ordered K0.5Na0.5H, film, in (110) orientation,, about 10 Å thick ({100} on the underlying cubic axes), with Ag for the outermost K by HSE06@PBE -> ionization energy 4.8 eV
scheelite SrWO4(001) slab, 11.8 Å film by r2SCAN -> ionization energy 7.5 eV
monoclinic In2Ge2O7(110) slab, 16.0 Å film by PBEsol+D3 -> ionization energy 7.3 eV
Hf5Te4 (I4/m), (001) surface, 3.8 Å film by PBE -> ionization energy 3.8 eV
HgZnSeTe(11-20) slab (P3m1, No. 156), 6.4 Å film by r²SCAN+D4 -> ionization energy 5.6 eV
ZnSiN2(11-20) slab (R3m, No. 160), 6.1 Å film by PBEsol -> ionization energy 5.7 eV
1T-HfSe2, two-dimensional structure, 3 layers by PBE -> ionization energy 5.7 eV
wurtzite InP(11-20) slab, 6.3 Å film by HSE06@PBE -> ionization energy 5.9 eV [experiment: InP (phase not stated): ionisation energy 5.69 eV (photothreshold)]
beta-Sn3N4(0001) slab (P6_3/m, No. 176), 6.9 Å film by PBE -> ionization energy 5.2 eV [experiment: Sn3N4 (Fd-3m): ionisation energy 5.9 eV (film)]
TeCrO6 (Pm, No. 6), two-dimensional structure, 2 layers by PBE (remark: doubtful) -> ionization energy 7.4 eV
InSbSTe2 (R3m, No. 160), two-dimensional structure, 2 layers by LDA (remark: doubtful) -> ionization energy 5.8 eV
SiCO4(010) slab (Cc, No. 9), 3.9 Å film by PBE0@PBE -> ionization energy 10.0 eV